DFT results

- monoclinic nickel tungstate: mTASK computed maximum gap around the Fermi energy 1.794 eV, computed E_LUMO − E_HOMO 1.794 eV [expt.: band gap 2.97 eV (wolframite)]
- orthorhombic bismuth chromite, point defect Sb_Bi, 1 in 8: SOGGA (remark: not the ground state; doubtful: the cells may differ in a second way, such as a distortion that only some of them made, so their differences needn't come from the stated change) computed maximum gap around the Fermi energy 0.603 eV, computed E_LUMO − E_HOMO 0.603 eV [expt.: undoped BiCrO3 (monoclinic distorted perovskite, C2/c): band gap 1.4 eV (powder, soft X-ray emission and absorption)]